| compound | space group | case | method | remark | result | experimental value |
|---|---|---|---|---|---|---|
| CsZnBiF6 | P312 | - | r2SCAN meta-GGA | - | lattice constant a 5.851 angstrom; c-axis lattice parameter 6.356 angstrom; mass per unit volume 4.593 g cm⁻³; average nearest-neighbor distance 2.180 angstrom; distance from zinc to the closest atom in its first coordination shell 2.045 angstrom; d_max from Zn to its first coordination shell 2.045 angstrom | - |
| NaLuO2 | P63/mmc | +1% strain applied along the [1-100] axis | r2SCAN meta-GGA | - | lattice constant a 3.330 angstrom; c-axis lattice parameter 11.16 angstrom; mass per unit volume 7.170 g cm⁻³; average nearest-neighbor distance 2.304 angstrom; distance from oxygen to the closest atom in its first coordination shell 2.235 angstrom; d_max from O to its first coordination shell 2.538 angstrom | - |
| In3BN2P2 | P-4m2 | +0.75% biaxial strain parallel to (001) | r2SCAN meta-GGA | - | lattice constant a 3.580 angstrom; c-axis lattice parameter 10.55 angstrom; mass per unit volume 5.468 g cm⁻³; average nearest-neighbor distance 2.139 angstrom; distance from boron to the closest atom in its first coordination shell 2.079 angstrom; d_max from B to its first coordination shell 2.079 angstrom | - |
| CoNiCuSn2 | P3m1 | - | r2SCAN meta-GGA | - | lattice constant a 4.175 angstrom; c-axis lattice parameter 5.148 angstrom; mass per unit volume 8.943 g cm⁻³; average nearest-neighbor distance 2.510 angstrom; distance from copper to the closest atom in its first coordination shell 2.565 angstrom; d_max from Cu to its first coordination shell 2.897 angstrom | - |
| tungsten trioxide (WO3) | Im-3 | - | r2SCAN meta-GGA | - | lattice constant a 7.474 angstrom; mass per unit volume 7.377 g cm⁻³; average nearest-neighbor distance 1.900 angstrom | WO3 (P21/c): density 7.27 g/cm³ (X-ray density) |
| BaLaPd2Sb2 | P-3m1 | - | DFT (PBEsol) | - | lattice constant a 4.561 angstrom; c-axis lattice parameter 8.944 angstrom; mass per unit volume 7.549 g cm⁻³; average nearest-neighbor distance 2.901 angstrom | - |
| Y2CoPdC | P4/mmm | - | r2SCAN meta-GGA | - | lattice constant a 4.967 angstrom; c-axis lattice parameter 3.568 angstrom; mass per unit volume 6.699 g cm⁻³; average nearest-neighbor distance 2.319 angstrom | - |
| ordered Mg0.5Zn0.5Se | R-3m | - | DFT (PBEsol) | - | lattice constant a 3.795 angstrom; c-axis lattice parameter 18.59 angstrom; mass per unit volume 5.321 g cm⁻³; average nearest-neighbor distance 2.665 angstrom; distance from magnesium to the closest atom in its first coordination shell 2.721 angstrom; d_max from Mg to its first coordination shell 2.721 angstrom | - |
| Ca3PdAg2 | P4/mmm | - | r2SCAN meta-GGA | - | lattice constant a 3.629 angstrom; c-axis lattice parameter 10.85 angstrom; mass per unit volume 5.138 g cm⁻³; average nearest-neighbor distance 3.121 angstrom | - |
| 6H-ZnS | P63mc | at 4.5 GPa | r2SCAN meta-GGA | - | lattice constant a 3.744 angstrom; c-axis lattice parameter 18.38 angstrom; mass per unit volume 4.351 g cm⁻³; average nearest-neighbor distance 2.294 angstrom; distance from sulfur to the closest atom in its first coordination shell 2.293 angstrom; d_max from S to its first coordination shell 2.298 angstrom | ZnS (6H, P63mc) at ambient pressure: a = 3.82, c = 18.71 Å, density 4.099 g/cm³ |
| ScAlN2 | I41/amd | at 8 GPa | DFT (PBEsol) | - | lattice constant a 4.301 angstrom; c-axis lattice parameter 8.286 angstrom; mass per unit volume 4.332 g cm⁻³; average nearest-neighbor distance 2.019 angstrom; distance from aluminum to the closest atom in its first coordination shell 1.975 angstrom; d_max from Al to its first coordination shell 2.152 angstrom | - |
| AgSnF6 | P-1 | -1.5% biaxial strain parallel to (001) | r2SCAN meta-GGA | doubtful: two programs disagree under PBEsol | lattice constant a 5.085 angstrom; length of lattice vector b 5.089 angstrom | AgSnF6 (P-1): a = 5.204, b = 5.253, c = 5.632 Å (powder, on the paper's own axes) |
| GaAlNP | P2221 | - | r2SCAN meta-GGA | - | lattice constant a 4.932 angstrom; length of lattice vector b 4.940 angstrom; c-axis lattice parameter 4.969 angstrom; mass per unit volume 3.887 g cm⁻³; average nearest-neighbor distance 2.068 angstrom | - |
| KMgCuSe2 | P2/c | at 6 GPa | r2SCAN meta-GGA | - | lattice constant a 7.381 angstrom; length of lattice vector b 5.491 angstrom; c-axis lattice parameter 5.898 angstrom; mass per unit volume 4.321 g cm⁻³; average nearest-neighbor distance 2.492 angstrom; distance from magnesium to the closest atom in its first coordination shell 2.541 angstrom | - |
| KLaO2 | R-3m | pressure: 7.5 GPa | DFT (PBEsol) | - | lattice constant a 3.622 angstrom; c-axis lattice parameter 17.55 angstrom; mass per unit volume 5.247 g cm⁻³; average nearest-neighbor distance 2.482 angstrom; distance from oxygen to the closest atom in its first coordination shell 2.401 angstrom; d_max from O to its first coordination shell 2.401 angstrom | KLaO2 (α-NaFeO2 type, R-3m) at ambient pressure: a = 3.7, c = 18.71 Å (X-ray powder diffraction), density 4.68 g/cm³ (powder, directly measured, not X-ray density) |
| ScTiP | P4/nmm | - | r2SCAN meta-GGA | - | lattice constant a 3.757 angstrom; c-axis lattice parameter 7.067 angstrom; mass per unit volume 4.122 g cm⁻³; average nearest-neighbor distance 2.655 angstrom; average nearest-neighbor distance around Sc (CN = 5) 2.745 angstrom | - |
| In3AlAs2Sb2 | Fmm2 | - | r2SCAN meta-GGA | - | lattice constant a 8.784 angstrom; length of lattice vector b 8.833 angstrom; c-axis lattice parameter 12.45 angstrom; mass per unit volume 5.257 g cm⁻³; average nearest-neighbor distance 2.607 angstrom | - |
| MgAl2O4 | Cmcm | +2.25% uniaxial strain along [100] | r2SCAN meta-GGA | - | lattice constant a 2.838 angstrom; length of lattice vector b 9.163 angstrom; c-axis lattice parameter 9.330 angstrom; mass per unit volume 3.895 g cm⁻³; average nearest-neighbor distance 1.907 angstrom; distance from oxygen to the closest atom in its first coordination shell 1.834 angstrom | MgAl2O4 (Cmcm): a = 2.798, b = 9.253, c = 9.446 Å (single crystal, single-crystal X-ray diffraction, on the paper's own axes); unstrained MgAl2O4 (cubic, Fd-3m): density 3.59 g/cm³ (theoretical density) |
| CaMgAu2 | C2/m | - | r2SCAN meta-GGA | - | lattice constant a 8.070 angstrom; length of lattice vector b 4.665 angstrom; c-axis lattice parameter 5.403 angstrom; mass per unit volume 8.646 g cm⁻³; average nearest-neighbor distance 2.841 angstrom; average nearest-neighbor distance around Au (CN = 10) 2.991 angstrom | - |
| Ba4PN | P2/m | - | r2SCAN meta-GGA | - | lattice constant a 7.596 angstrom; length of lattice vector b 4.315 angstrom; c-axis lattice parameter 8.134 angstrom; mass per unit volume 3.821 g cm⁻³; average nearest-neighbor distance 2.867 angstrom; interaxial angle β in the conventional cell 104.4 degrees | - |
| HgZn2Te3 | Imm2 | - | r2SCAN meta-GGA | - | lattice constant a 4.417 angstrom; length of lattice vector b 13.26 angstrom; c-axis lattice parameter 6.279 angstrom; mass per unit volume 6.447 g cm⁻³; average nearest-neighbor distance 2.676 angstrom | - |
| In5As3SO2 | Pmm2 | -1.6% strain applied along the [100] axis | r2SCAN meta-GGA | - | lattice constant a 3.903 angstrom; length of lattice vector b 12.53 angstrom; c-axis lattice parameter 5.873 angstrom; mass per unit volume 4.988 g cm⁻³; average nearest-neighbor distance 2.317 angstrom; distance from arsenic to the closest atom in its first coordination shell 2.569 angstrom | - |
| Ra3Sr3S2O4 | P-1 | - | r2SCAN meta-GGA | - | lattice constant a 6.931 angstrom; length of lattice vector b 7.049 angstrom; c-axis lattice parameter 7.156 angstrom; mass per unit volume 6.048 g cm⁻³; average nearest-neighbor distance 2.637 angstrom | - |
| BSe | R-3m | at 0.5 GPa | r2SCAN+D3(BJ) | - | lattice constant a 3.247 angstrom; c-axis lattice parameter 20.95 angstrom; mass per unit volume 4.678 g cm⁻³; average nearest-neighbor distance 1.883 angstrom; distance from boron to the closest atom in its first coordination shell 1.678 angstrom; d_max from B to its first coordination shell 1.678 angstrom | - |